We ran SevenNet-l3i5 (machine-learned potential) on ordered Cd<sub>0.8</sub>Zn<sub>0.2</sub>Se<sub>0.6</sub>S<sub>0.2</sub>Te<sub>0.2</sub> (No. 5) (C2 ordering, 50% unlike pairs) and found that its S-wave velocity of the polycrystalline material is 1.686 km/s and its Θ<sub>D</sub> (elastic) is 183.9 K.
We ran MACE-MPA-0 (machine-learned potential) on ordered SrTa<sub>0.5</sub>Nb<sub>0.5</sub>NO<sub>2</sub> (No. 100) and found that its S-wave velocity of the polycrystalline material is 3.557 km/s and its Θ<sub>D</sub> (elastic) is 492.2 K.
When Cu<sub>3</sub>SbTe<sub>4</sub> (No. 25) (ordered Aem2 structure) is calculated with PET-OMat-S (machine-learned potential), the S-wave velocity of the polycrystalline material is 1.236 km/s and the Θ<sub>D</sub> (elastic) is 136.5 K.
We ran PBEsol on CoGeO<sub>3</sub> (No. 155) and found that its S-wave velocity of the polycrystalline material is 3.758 km/s and its Θ<sub>D</sub> (elastic) is 589.2 K.
We ran r2SCAN on BeCdHgS<sub>3</sub> (No. 8) and found that its S-wave velocity of the polycrystalline material is 2.156 km/s and its Θ<sub>D</sub> (elastic) is 259.8 K.
When Ba3FeTa2O9 (P-3m1) is calculated with PBEsol, the S-wave velocity of the polycrystalline material is 3.129 km/s and the Θ<sub>D</sub> (elastic) is 437.0 K.
We ran r2SCAN on ordered In<sub>0.2</sub>Al<sub>0.8</sub>P<sub>0.4</sub>As<sub>0.6</sub> (No. 119) and found that its S-wave velocity of the polycrystalline material is 3.411 km/s and its Θ<sub>D</sub> (elastic) is 397.8 K.
When CoAu<sub>2</sub>Ga<sub>2</sub> (No. 156) is calculated with PBEsol, the S-wave velocity of the polycrystalline material is 1.474 km/s and the Θ<sub>D</sub> (elastic) is 196.5 K.
We ran PBEsol on GaAl4P2As3 (I-4m2) and found that its S-wave velocity of the polycrystalline material is 3.482 km/s and its Θ<sub>D</sub> (elastic) is 412.5 K.
When AcLaTl<sub>2</sub>Te<sub>3</sub>Se (No. 12) (Cm ordering, 42% unlike pairs) is calculated with PET-OMat-S (machine-learned potential), the S-wave velocity of the polycrystalline material is 1.481 km/s and the Θ<sub>D</sub> (elastic) is 144.9 K.
When La2Y2PtCu3 (Cm) is calculated with MACE-MPA-0 (machine-learned potential), the S-wave velocity of the polycrystalline material is 1.498 km/s and the Θ<sub>D</sub> (elastic) is 174.9 K.
We ran PET-OMAD-S (machine-learned potential) on BaNa<sub>2</sub>GeSSe<sub>3</sub> (No. 35) and found that its S-wave velocity of the polycrystalline material is 1.861 km/s and its Θ<sub>D</sub> (elastic) is 208.4 K.
When Ni<sub>7</sub>Cu<sub>2</sub> (No. 189) is calculated with PBEsol, the S-wave velocity of the polycrystalline material is 2.642 km/s and the Θ<sub>D</sub> (elastic) is 402.4 K.
We ran PET-OMAD-S (machine-learned potential) on Pt<sub>6</sub>GeSi<sub>2</sub> (No. 65) and found that its S-wave velocity of the polycrystalline material is 1.924 km/s and its Θ<sub>D</sub> (elastic) is 258.3 K.
When PtNi<sub>3</sub>S<sub>6</sub> (No. 148) (R-3 ordering, 50% unlike pairs) is calculated with PET-OMat-S (machine-learned potential), the S-wave velocity of the polycrystalline material is 2.622 km/s and the Θ<sub>D</sub> (elastic) is 350.5 K.
We ran SevenNet-0 (machine-learned potential) on Y<sub>2</sub>BiTe (No. 74) and found that its S-wave velocity of the polycrystalline material is 1.438 km/s and its Θ<sub>D</sub> (elastic) is 154.5 K.
When ReNi<sub>5</sub>Al (No. 123) is calculated with HSE06, the S-wave velocity of the polycrystalline material is 2.109 km/s and the Θ<sub>D</sub> (elastic) is 308.5 K.
We ran PET-OMat-S (machine-learned potential) on CdSiAs<sub>2</sub> (No. 38) and found that its S-wave velocity of the polycrystalline material is 1.786 km/s and its Θ<sub>D</sub> (elastic) is 202.9 K.
We ran r2SCAN on ScSeS (P-1) and found that its S-wave velocity of the polycrystalline material is 2.847 km/s and its Θ<sub>D</sub> (elastic) is 338.9 K.
When TiMnIrRu (P42/mmc) is calculated with PBEsol, the S-wave velocity of the polycrystalline material is 3.072 km/s and the Θ<sub>D</sub> (elastic) is 426.7 K.
We ran r2SCAN on ScMn2Ga4 (I4/mmm) and found that its S-wave velocity of the polycrystalline material is 2.912 km/s and its Θ<sub>D</sub> (elastic) is 383.2 K.
We ran PBEsol on MoPt<sub>3</sub> (No. 194) and found that its S-wave velocity of the polycrystalline material is 2.450 km/s and its Θ<sub>D</sub> (elastic) is 331.6 K.
We ran PET-MAD-S 1.6 (machine-learned potential) on V2PdAuS4 (P-31m) and found that its S-wave velocity of the polycrystalline material is 2.768 km/s and its Θ<sub>D</sub> (elastic) is 362.3 K.
When hcp Sc (No. 194) is calculated with PBEsol, the S-wave velocity of the polycrystalline material is 3.306 km/s and the Θ<sub>D</sub> (elastic) is 380.7 K. In experiments on Sc (P63/mmc), the transverse speed of sound is 3.07 km/s (polycrystal, transducer transit time) and the Debye temperature is 345.3 K (α, hcp, at 0 K).
We ran PBEsol on CsH<sub>3</sub>Zn<sub>2</sub>S<sub>2</sub>O<sub>10</sub> (No. 12) and found that its S-wave velocity of the polycrystalline material is 2.205 km/s and its Θ<sub>D</sub> (elastic) is 311.7 K.
When NbPt<sub>6</sub>Zn (No. 38) is calculated with PET-OMat-S (machine-learned potential), the S-wave velocity of the polycrystalline material is 2.198 km/s and the Θ<sub>D</sub> (elastic) is 293.5 K.
We ran PBEsol on ordered Sr<sub>0.5</sub>Ca<sub>0.5</sub>O<sub>2</sub> (No. 5) and found that its S-wave velocity of the polycrystalline material is 3.190 km/s and its Θ<sub>D</sub> (elastic) is 443.7 K.
When HfSi<sub>3</sub>C<sub>4</sub> (No. 215) (Imm2 ordering, 50% unlike pairs) is calculated with GFN1-xTB (tight binding), the S-wave velocity of the polycrystalline material is 3.809 km/s and the Θ<sub>D</sub> (elastic) is 548.5 K.
We ran PBEsol on Co<sub>2</sub>Cu<sub>3</sub> (No. 166) and found that its S-wave velocity of the polycrystalline material is 2.898 km/s and its Θ<sub>D</sub> (elastic) is 435.2 K.
When Mn<sub>5</sub>P<sub>3</sub> (No. 140) is calculated with PBEsol, the S-wave velocity of the polycrystalline material is 2.988 km/s and the Θ<sub>D</sub> (elastic) is 449.3 K.
When SbPS<sub>2</sub>Se<sub>2</sub> (No. 1) is calculated with PBEsol, the S-wave velocity of the polycrystalline material is 1.590 km/s and the Θ<sub>D</sub> (elastic) is 178.6 K.
We ran PBEsol on CrPt<sub>4</sub>AuP (No. 123) and found that its S-wave velocity of the polycrystalline material is 1.910 km/s and its Θ<sub>D</sub> (elastic) is 259.4 K.